Simulation summary

Formula & Space group & System & Method & Calculated smallest direct gap [eV] & observed \\
\hline
Mg4Bi2AsPO12 & Amm2 & at 1.5 GPa & HSE06 & 4.980 & - \\
ZnSnSb2 & I-42d & - & PBE0 & 1.015 & band gap = 0.4 eV \\